Mg4AsBrCl4 (space group Amm2) was studied in r²SCAN, where its shear modulus (Hill average) equals 11.51 GPa, its Young's modulus (Hill average) equals 31.13 GPa, its energy of mixing from Mg4AsCl5 and Mg4AsBr5 in the P-62m structure equals 0.430 meV/atom, its Poisson's ratio (Hill average) equals 0.352, its longitudinal speed of sound in a polycrystal equals 4.420 km/s and its transverse speed of sound in a polycrystal equals 2.113 km/s.
TiSnF8 (space group Cmmm) was studied in vdW-DF-cx, where its shear modulus (Hill average) equals 39.68 GPa, its Young's modulus (Hill average) equals 94.16 GPa, its highest zone-centre vibration of the computed cell equals 710.4 cm⁻¹ and its Poisson's ratio (Hill average) equals 0.186.
HgZnSe2 (space group P3m1) was studied in PET-OMat-S (machine-learned potential), where its shear modulus (Hill average) equals 18.73 GPa, its Young's modulus (Hill average) equals 49.64 GPa, its elastic constant C11 equals 70.00 GPa, its elastic constant C12 equals 36.71 GPa, its elastic constant C13 equals 30.72 GPa and its elastic constant C33 equals 91.47 GPa.
Within PBE, SrCaPBr (space group P4/mmm) (remark: doubtful) is found to have a shear modulus (Hill average) of 24.77 GPa, a Young's modulus (Hill average) of 61.81 GPa, an elastic constant C11 of 68.03 GPa, an elastic constant C12 of 35.04 GPa, an elastic constant C13 of 10.64 GPa and an elastic constant C33 of 121.5 GPa.
Within PET-MAD-S 1.6 (machine-learned potential), Zn3PbSn2As2P4 (space group I2_12_12_1) is found to have a shear modulus (Hill average) of 35.02 GPa, a Young's modulus (Hill average) of 88.69 GPa, a highest zone-centre vibration of the computed cell of 336.1 cm⁻¹ and an energy of mixing from Zn3PbSn2P6 and Zn3PbSn2As6 in the P-4m2 structure of -0.010 meV/atom.
Within r2SCAN+D3(BJ), Zn4Se2STe (space group Pm) is found to have a shear modulus (Hill average) of 30.49 GPa, a Young's modulus (Hill average) of 79.33 GPa, a highest zone-centre vibration of the computed cell of 299.0 cm⁻¹, an energy of mixing from Zn4Se3Te and Zn4S3Te in the Amm2 structure of 3.303 meV/atom, a Poisson's ratio (Hill average) of 0.301 and a longitudinal speed of sound in a polycrystal of 4.500 km/s.
Within SevenNet-l3i5 (machine-learned potential), ordered CaZr0.5Ti0.5O3 (space group C2/m) is found to have a shear modulus (Hill average) of 81.74 GPa, a Young's modulus (Hill average) of 209.8 GPa, a highest zone-centre vibration of the computed cell of 775.9 cm⁻¹, a Poisson's ratio (Hill average) of 0.283, a longitudinal speed of sound in a polycrystal of 8.038 km/s and a transverse speed of sound in a polycrystal of 4.421 km/s.
In3Al3As5P (space group Cm) was studied in PET-OMAD-S (machine-learned potential), where its shear modulus (Hill average) equals 29.74 GPa, its Young's modulus (Hill average) equals 76.94 GPa, its highest zone-centre vibration of the computed cell equals 395.7 cm⁻¹, its energy of mixing from InAlAs2 and InAlP2 in the Cm structure equals 1.247 meV/atom, its Poisson's ratio (Hill average) equals 0.294 and its Vickers hardness (empirical estimate) equals 4.491 GPa.
Within SevenNet-0 (machine-learned potential), CuOsO3 (space group R-3c) is found to have a shear modulus (Hill average) of 34.75 GPa, a Young's modulus (Hill average) of 98.68 GPa, an elastic constant C11 of 274.7 GPa, an elastic constant C12 of 208.0 GPa, an elastic constant C13 of 170.2 GPa and an elastic constant C33 of 226.6 GPa.
Within PET-OMat-S+D3(BJ) (machine-learned potential), CaYScTe2Se2 (space group P2/m) is found to have a shear modulus (Hill average) of 27.53 GPa, a Young's modulus (Hill average) of 67.85 GPa, a highest zone-centre vibration of the computed cell of 253.7 cm⁻¹, an energy of mixing from CaY2Te2Se2 and CaSc2Te2Se2 in the P2/m structure of 4.575 meV/atom, a Poisson's ratio (Hill average) of 0.232 and a longitudinal speed of sound in a polycrystal of 4.023 km/s.
Within Tersoff (force field), Si9C (space group Imm2) is found to have a shear modulus (Hill average) of 58.54 GPa and a Young's modulus (Hill average) of 149.1 GPa.
WMo2Si6 (space group C222) was studied in MACE-MPA-0 (machine-learned potential), where its shear modulus (Hill average) equals 182.1 GPa, its Young's modulus (Hill average) equals 449.6 GPa, its Poisson's ratio (Hill average) equals 0.235, its longitudinal speed of sound in a polycrystal equals 8.385 km/s, its transverse speed of sound in a polycrystal equals 4.936 km/s and its elastic Debye temperature equals 685.0 K.
HgZn2Te3 (space group P3m1) was studied in Stillinger-Weber (force field), where its shear modulus (Hill average) equals 18.12 GPa, its Young's modulus (Hill average) equals 48.42 GPa, its elastic constant C11 equals 79.50 GPa, its elastic constant C12 equals 38.39 GPa, its elastic constant C13 equals 33.68 GPa and its elastic constant C33 equals 72.94 GPa.
ordered InP0.25Sb0.5As0.25 (space group Pm) was studied in PBEsol (remark: doubtful), where its shear modulus (Hill average) equals 24.19 GPa, its Young's modulus (Hill average) equals 62.51 GPa, its Poisson's ratio (Hill average) equals 0.292, its Vickers hardness (empirical estimate) equals 3.653 GPa, its longitudinal speed of sound in a polycrystal equals 3.869 km/s and its transverse speed of sound in a polycrystal equals 2.097 km/s.
Within PET-MAD-S 1.6 (machine-learned potential), zincblende indium antimonide is found to have a shear modulus (Hill average) of 21.37 GPa, a Young's modulus (Hill average) of 55.27 GPa, an elastic constant C11 of 62.62 GPa, an elastic constant C12 of 35.40 GPa, an elastic constant C44 of 28.92 GPa and a Poisson's ratio (Hill average) of 0.293. Measurements on InSb (F-43m) find a shear modulus of 24.2 GPa (zincblende, isotropic polycrystal average), a Young's modulus of 61.9 GPa (zincblende, isotropic polycrystal average), a C11 of 68.47 GPa (zincblende, 298 K), a C12 of 36.7 GPa (ZnS type, single crystal, adiabatic), a C44 of 30.2 GPa (single crystal, 300 K) and a Poisson's ratio of 0.298 (isotropic average of measured elastic constants).
SiGe3 (space group P-4m2) was studied in Tersoff (force field), where its shear modulus (Hill average) equals 57.42 GPa, its Young's modulus (Hill average) equals 139.3 GPa, its energy of mixing from Ge and Si in the Fd-3m structure equals 6.123 meV/atom, its Poisson's ratio (Hill average) equals 0.213, its longitudinal speed of sound in a polycrystal equals 5.816 km/s and its transverse speed of sound in a polycrystal equals 3.512 km/s.
ordered Si0.875Ge0.125 (space group P-43m) was studied in r²SCAN, where its shear modulus (Hill average) equals 67.33 GPa, its Young's modulus (Hill average) equals 163.0 GPa, its energy of mixing from Ge and Si in the Fd-3m structure equals 4.105 meV/atom, its Poisson's ratio (Hill average) equals 0.211, its Vickers hardness (empirical estimate) equals 10.17 GPa and its longitudinal speed of sound in a polycrystal equals 8.197 km/s.
Within rigid-ion Morse (force field), Ba2SrCaSn4O12 (space group I4/mmm) is found to have a shear modulus (Hill average) of 67.73 GPa, a Young's modulus (Hill average) of 177.4 GPa, a highest zone-centre vibration of the computed cell of 857.1 cm⁻¹, a Poisson's ratio (Hill average) of 0.309, a longitudinal speed of sound in a polycrystal of 6.136 km/s and a transverse speed of sound in a polycrystal of 3.224 km/s.
rocksalt yttrium nitride (space group Fm-3m) was studied in PBEsol, where its shear modulus (Hill average) equals 129.5 GPa, its Young's modulus (Hill average) equals 310.0 GPa, its elastic constant C11 equals 350.7 GPa, its elastic constant C12 equals 80.23 GPa, its elastic constant C44 equals 125.9 GPa and its Poisson's ratio (Hill average) equals 0.197.
Within PBE, ordered Ta0.5Nb0.5P (space group Imm2) is found to have a shear modulus (Hill average) of 112.8 GPa and a Young's modulus (Hill average) of 284.3 GPa.
Within PET-MAD-S 1.6 (machine-learned potential), ordered PdGe0.5Si0.5 (space group Pmc2_1) is found to have a shear modulus (Hill average) of 56.86 GPa, a Young's modulus (Hill average) of 149.3 GPa and a highest zone-centre vibration of the computed cell of 333.9 cm⁻¹.
RuNiGeSi (space group Pm) was studied in PBE, where its shear modulus (Hill average) equals 96.65 GPa and its Young's modulus (Hill average) equals 244.9 GPa.
SnPb3Se4 (space group Pm-3m) was studied in PBEsol (remark: doubtful), where its shear modulus (Hill average) equals 29.72 GPa, its Young's modulus (Hill average) equals 75.49 GPa, its Poisson's ratio (Hill average) equals 0.270, its longitudinal speed of sound in a polycrystal equals 3.467 km/s, its transverse speed of sound in a polycrystal equals 1.946 km/s and its elastic Debye temperature equals 212.5 K.
Within PET-OMAD-S (machine-learned potential), PbSi3Ge2Sn2 (space group Fmm2) is found to have a shear modulus (Hill average) of 26.48 GPa, a Young's modulus (Hill average) of 68.67 GPa, a highest zone-centre vibration of the computed cell of 426.3 cm⁻¹ and an energy of mixing from Si2GeSn and Pb2GeSn in the Pmm2 structure of 43.35 meV/atom.